* SrNiCl6 [R-3m]: HSE06 hybrid DFT (remark: doubtful: it relaxed to a cell whose proportions differ from the given one's by over 8%) calculated band gap E_g 1.66 eV
* cubic KTaO3, initialized in the P4mm phase: r2SCAN meta-GGA (remark: doubtful: the cell's symmetry or starting geometry may have kept it from a lower structure) calculated lowest direct bandgap 3.265 eV; vs observed: smallest direct gap = 4.15 eV (295 K, spectroscopic ellipsometry)